{"formula": "Ga4P", "sg": "P-43m", "xc": "DFT (LDA)", "heat of formation [eV atom⁻¹]": 0.17}
{"formula": "Co2 Mg1 O3", "sg": "Immm", "xc": "PBE+U", "heat of formation [eV atom⁻¹]": -1.66}
{"formula": "W4S7Se", "sg": "Cm", "xc": "MACE-MPA-0+D3(BJ) (machine-learned potential)", "heat of formation [eV atom⁻¹]": -0.91}
{"formula": "As1 Nb4 P3", "sg": "Cm", "xc": "DFT (PBEsol)", "heat of formation [eV atom⁻¹]": -1.01}
{"formula": "OsSnS", "sg": "Pmn21", "xc": "DFT (PBE)", "heat of formation [eV atom⁻¹]": -0.15}
{"formula": "Hf1 O4 Ti1", "sg": "C2/m", "case": "C2/m site ordering, fraction of unlike pairs = 75%", "xc": "DFT (PBE)", "heat of formation [eV atom⁻¹]": -3.23, "observed": "Hf1 O4 Ti1 (orthorhombic alpha-PbO2 type, disordered, Pbcn): formation enthalpy -2034 kJ/mol (powder, 298 K, oxide-melt solution calorimetry with tabulated oxide enthalpies)"}
{"formula": "Ge5 Sn7", "sg": "P3m1", "xc": "PET-OMAD-S (machine-learned potential)", "heat of formation [eV atom⁻¹]": 0.06}
{"formula": "Al3 In1 Mg2 O8", "sg": "Cm", "xc": "DFT (PBEsol)", "heat of formation [eV atom⁻¹]": -2.71}
{"formula": "C4 Si3 Ti1", "sg": "R3m", "xc": "RPBE", "heat of formation [eV atom⁻¹]": -0.16}
{"formula": "O4 Sc1 Ta1", "sg": "C2/c", "xc": "DFT (PBEsol)", "heat of formation [eV atom⁻¹]": -3.24}
{"formula": "Al3 As1 B3 N5", "sg": "Cm", "xc": "MACE-MPA-0 (machine-learned potential)", "heat of formation [eV atom⁻¹]": -0.67}
{"formula": "Al1 P1 S4", "case": "2D slab", "xc": "DFT (PBE)", "remark": "doubtful: it includes the strain energy of another functional's geometry", "heat of formation [eV atom⁻¹]": -0.56}
{"formula": "Hg2 Mg1 Se4 Zn1", "sg": "I-42m", "xc": "DFT (PBEsol)", "heat of formation [eV atom⁻¹]": -0.55}
{"formula": "C3 Ge3 Pb2 Si4", "sg": "P3m1", "xc": "DFT (PBE)", "remark": "doubtful: it includes the strain energy of another functional's geometry", "heat of formation [eV atom⁻¹]": 0.56}
{"formula": "Hg2 Mn4 Se5 Te1", "sg": "P3m1", "xc": "SevenNet-l3i5 (machine-learned potential)", "heat of formation [eV atom⁻¹]": -0.30}
{"formula": "Hf1 Pt2 Te6", "sg": "C2/m", "xc": "DFT (PBE)", "remark": "doubtful: it includes the strain energy of another functional's geometry", "heat of formation [eV atom⁻¹]": -0.40}
{"formula": "Bi2 Ge1 S2 Te2", "sg": "R3m", "xc": "DFT (LDA)", "heat of formation [eV atom⁻¹]": -0.03}
{"formula": "O1 Se4 Sn5", "sg": "I4/mmm", "xc": "MACE-MPA-0 (machine-learned potential)", "heat of formation [eV atom⁻¹]": -0.48}
{"formula": "tetragonal CaSi₂", "xc": "PBEsol+D3(BJ)", "heat of formation [eV atom⁻¹]": -0.50, "observed": "CaSi2 (C12, R-3m): formation enthalpy -151 kJ/mol (298 K)"}
{"formula": "Al5PAs2Sb2", "sg": "Imm2", "xc": "SevenNet-l3i5 (machine-learned potential)", "heat of formation [eV atom⁻¹]": -0.36}
{"formula": "Li2 O3 Pb1", "sg": "Cmc2₁", "xc": "DFT (LDA)", "remark": "doubtful: it includes the strain energy of another functional's geometry", "heat of formation [eV atom⁻¹]": -1.63}
{"formula": "Nb1 O6 Pb2 Sb1", "sg": "Amm2", "xc": "RPBE", "remark": "doubtful: it includes the strain energy of another functional's geometry", "heat of formation [eV atom⁻¹]": -1.55}
{"formula": "EuPdAgAs2", "sg": "P4/nmm", "xc": "MACE-MPA-0 (machine-learned potential)", "heat of formation [eV atom⁻¹]": -0.68}
{"formula": "O5 Sb1 V1", "sg": "Amm2", "xc": "DFT (LDA)", "heat of formation [eV atom⁻¹]": -2.00}